formula, symmetry, case, theory, cell volume per atom [Å3/atom], measured
Ga2Al5As5Sb2, R3m, -, DFT (r2SCAN), 25, -
CrV7, No. 139, "(001) biaxial strain, ε = +3%", DFT (LDA), 13, -
NSc2ZnZr, No. 123, -, DFT (PBEsol), 17, -
Mo3Te8W, No. 44, "(010) biaxial strain, ε = +1.5%", r2SCAN+rVV10, 26, -
Cl2Cs2F4Pt, No. 139, "ε_[001] = +1%, uniaxial", r2SCAN+SOC, 23, -
Hf3Rh6Zn2Ga, Immm, -, DFT (r2SCAN), 15, -
fergusonite lutetium niobate, -, "(001) biaxial strain, ε = +1%", PET-MAD-S 1.6 (machine-learned potential), 12, -
OsPt2V, No. 123, -, DFT (r2SCAN), 14, -
ceria (cerium dioxide), No. 225, -, DFT (PBEsol), 13, "volume = 13.18 Å³/atom (298 K, diffraction)"
AgAu3Li4O4, No. 12, -, hybrid DFT (HSE06), 13, -
AsGaInP, No. 156, "(10-10) biaxial strain, ε = +1.6%", hybrid DFT (HSE06), 25, -
Cl6Cs2InLi, No. 225, -, PET-OMat-S+D3(BJ) (machine-learned potential), 27, Cl6Cs2InLi (R-3m): volume = 28.02 Å³/atom (diffraction)
K2S4SnTh, No. 10, -, r2SCAN+SOC, 28, -
AsGeRu2Sr, No. 107, "(001) biaxial strain, ε = +2%", DFT (r2SCAN), 20, -
AlCaGa3O7, No. 1, "ε_[010] = +1%, uniaxial", CHGNet 0.3.0 (machine-learned potential), 14, -
Te4Ti3Zr3, No. 38, "ε_[100] = +1%, uniaxial", r2SCAN+D3(BJ), 24, -
CaH4S2Br2, C2/m, -, MACE-MPA-0+D3(BJ) (machine-learned potential), 19, -
CaGa3Ru2, No. 191, -, MS2, 17, -
Sn2Te3, P-3m1, -, DFT (LDA), 31, -
C2Ge3Si3, No. 160, -, DFT (r2SCAN), 16, -
Ag2BeSe4Ti, No. 82, P = 3 GPa, hybrid DFT (HSE06), 22, -
SnGeSeTe, P21/m, -1% uniaxial strain along [010], r2SCAN+rVV10, 28, -
hexagonal-diamond germanium, No. 194, "ε_[1-100] = +1%, uniaxial", vdW-DF3-opt2, 23, "unstrained Ge (Fd-3m): volume = 22.64 Å³/atom (298 K, diffraction)"
scheelite lutetium orthovanadate, -, "(110) biaxial strain, ε = +0.5%", DFT (r2SCAN), 11, "unstrained LuVO4 (I41/amd): volume = 12.80 Å³/atom (298 K, diffraction)"
GeLaZn, No. 191, -, MS2, 23, -
AsCaMgPSr, No. 36, -, PET-OMat-S (machine-learned potential), 26, -
zinc blende gallium antimonide, No. 216, P = 2 GPa, DFT (LDA), 27, -
HfSe6SnTa, No. 156, -, HSE06+D3(BJ), 23, -
scandium niobate, No. 30, -, Hartree-Fock, 12, -
BiSbZr2, No. 160, "ε_[0001] = -2.25%, uniaxial", hybrid DFT (HSE06), 25, -
RuPt7, Fm-3m, -, hybrid DFT (HSE06), 15, -
rutile-type tantalum dioxide, -, -, DFT (PBEsol), 12, TaO2 (I41/a): volume = 11.31 Å³/atom (diffraction)